First-principles data

GeB2O5 (space group C2221) / r²SCAN / formation enthalpy -2.23 eV/atom
Ni2Zn2Al (space group I4/mmm) / r²SCAN / mass per unit volume 7.58 g/cm^3 / cohesion energy 3.55 eV/atom / density of states at the Fermi level 0.32 per eV per atom
BaAg2Se2 (space group P-3m1) / r²SCAN+rVV10 / magnetization M 0.00 μB/atom
Ba2IrH5 (space group I4mm) / r²SCAN+rVV10 / V/N 16.1 Å^3/atom
OsReO6 (space group P4/mmm) / GGA-PBEsol / calculated energy gap 0.00 eV
Ba(N3)Cl (space group P21/m) / r²SCAN (remark: without LO-TO splitting) / highest optical phonon frequency at Γ 2142 cm⁻¹
Li2TiWO6 (space group R3) / HSE / high-frequency dielectric constant 4.00 / minimum optical phonon frequency at q = 0 181 cm⁻¹ / highest zone-centre phonon wavenumber with the longitudinal-optical (LO) correction 883 cm⁻¹
Ba2Ni2S (space group P63/mmc) / r²SCAN / width of the photon-energy interval showing hyperbolic behaviour 0.00 eV / C* value in CIELAB colour space 4 / L* colour parameter 65 / CIELAB a* 1 / CIELAB b* -4 / flat-surface solar absorptance 60 %
KCl3 (space group P21/c) / r²SCAN+rVV10 / formation enthalpy -1.26 eV/atom
Rb2KLuF6 (space group P21/c) / r²SCAN+rVV10 / V/N 18.9 Å^3/atom
ScIrSi (space group Pnma) / r²SCAN / formation enthalpy -1.23 eV/atom
Ba2CaH2Te2 (space group I4/mmm) / r²SCAN / formation enthalpy -1.37 eV/atom
half-Heusler LiMgSb (space group F-43m) / a calculation of effective masses (r²SCAN on HSE06's structure, without spin-orbit coupling) / ⟨mh*⟩ 0.47 m_e / electron DOS mass 0.67 m_e / lightest principal electron mass 0.31 m_e / maximum directional electron effective mass 0.31 m_e / splitting between the lowest and next conduction bands at the conduction band minimum 0.99 eV / hole DOS mass 1.84 m_e
MoBTe3 (space group P-3m1) / r²SCAN+D4 / magnetization M 0.00 μB/atom
CdSi(PO4)2 (space group C2/m) / r²SCAN / formation enthalpy -2.37 eV/atom
YAlS3 (space group Ama2) / r²SCAN+rVV10 / magnetization M 0.00 μB/atom
Lu2IrI2 (space group P-3m1) / a learned potential, which relaxed it where DFT didn't / MLIP-relaxed volume 29.49 Å^3/atom / E_form (relaxed and evaluated with an ML potential) -1.129 eV/atom / E_hull (ML potential only, no DFT relaxation) 141 meV atom⁻¹
Ti4Ru3Cu2 (space group I4/mmm) / GGA-PBE / formation enthalpy -0.54 eV/atom
MgNi2Zn (space group I4/mmm) / r²SCAN / mass per unit volume 6.93 g/cm^3 / cohesion energy 3.30 eV/atom / density of states at the Fermi level 0.27 per eV per atom
hexagonal K3Sb / r²SCAN+rVV10 / mass per unit volume 2.36 g/cm^3 / formation energy with respect to competing phases -67 meV atom⁻¹ / cohesion energy 1.94 eV/atom [experiment: density 2.35 g/cm³ (Na3As type)]
CaFeO3 (space group Pnma) / r²SCAN+U / largest atomic magnetic moment 3.65 μ_B / μ_0M_s 0.87 T / absolute value of the spin polarization at EF 100 % / ferromagnetic stabilization energy relative to the lowest competing magnetic order 15 meV per magnetic atom [experiment: ordered moment 3.5 μB (for Fe, the larger of two Fe moments, in a spiral model, at 15 K, by neutron diffraction, on a powder)]
Li3Al2 (space group R-3m) / r²SCAN, from the optical spectrum / Drude plasma frequency 5.47 eV
Cs2ZrSCl4 (space group P4mm) / r²SCAN / mass per unit volume 3.13 g/cm^3 / formation energy with respect to competing phases 12 meV atom⁻¹ / cohesion energy 4.10 eV/atom
PbSnTe4 (space group P3m1) / r²SCAN+rVV10, from the optical spectrum / Drude plasma frequency 5.72 eV